DFT results

When Ge substituting for B in LiSrBO3 (P21/c) (1 in 4) is calculated with DD-PBE0, the theoretical energy separation between the highest filled and lowest empty states is 3.775 eV, the net spin magnetic moment per cell is 1 μ_B and the largest atomic spin magnetic moment is 0.278 μ_B. When TiS3 (P21/m) is calculated with B3PW91, the theoretical largest energy gap near the Fermi level is 1.413 eV and the theoretical energy separation between the highest filled and lowest empty states is 1.413 eV. Experimentally, TiS3 (P21/m) has a band gap of 0.9 eV (77 K, photocurrent spectroscopy). We ran HISS on the (11-20) surface plane of cesium nickel bromide (CsNiBr₃) (P6₃/mmc, No. 194) (film 14.8 angstroms in thickness) and found that its net spin moment is 0.4 Bohr magnetons per atom. When Cl substituting for Br in a sheet of ZrS2Br2 (6.25% Cl) is calculated with TASK (remark: doubtful: the result may have an error that comes from the set-up or the analysis), the ionisation energy is 6.5 eV. When Nb substituting for V in UV2O6 (P-31m) (25% Nb) is calculated with DFT (PBEsol), the net spin magnetic moment per cell is 8 μ_B and the largest atomic spin magnetic moment is 1.389 μ_B. We ran PET-OMat-S (machine-learned potential) on Nb4VMo3Cr16 (P-43m) and found that its transverse wave speed cT in a polycrystalline solid is 2.506 km s⁻¹ and its Debye temperature from elastic wave velocities is 354.5 K. When Ca₆S₄SeTe (C2, No. 5) is calculated with hybrid DFT (HSE06), the theoretical band gap is 2.9 eV. We ran rev-vdW-DF2 on TiMo2Al2 (P4/mbm) and found that its DOS within ~0.2 eV of EF is 0.378 states/eV per atom. When Cr₃Os₂S₈W₃ (P1, No. 1) is calculated with MACE-MPA-0 (machine-learned potential), the shear modulus (VRH average) is 45.36 GPa, the isotropic Young's modulus in the Voigt–Reuss–Hill (VRH) scheme is 119.6 GPa, the largest normal-mode wavenumber at the simulation cell's Brillouin-zone center is 357.4 cm-1, the Poisson's ratio (Hill) is 0.319, the longitudinal sound velocity vl (polycrystalline) is 4.265 km s⁻¹ and the transverse wave speed cT in a polycrystalline solid is 2.200 km s⁻¹. When a neutral Cl monovacancy (V_Cl) in a sheet of AgBrCl (36-atom host supercell) is calculated with DFT (r2SCAN), the DOS within ~0.4 eV of EF is 0.748 states/eV per atom. We ran PET-MAD-S 1.6 (machine-learned potential) on CHf₃SiTa (Aem2, No. 39) and found that its formation energy from the elements is -0.5 eV per atom. We ran DFT (PBEsol) on the (110) surface plane of ErPd₂Sn (Fm-3m, No. 225) (film 7.1 angstroms in thickness) and found that its average nearest-neighbor distance is 2.788 Å, its z_max − z_min of the slab's atomic positions is 5.081 Å and its smallest interatomic separation is 2.704 Å.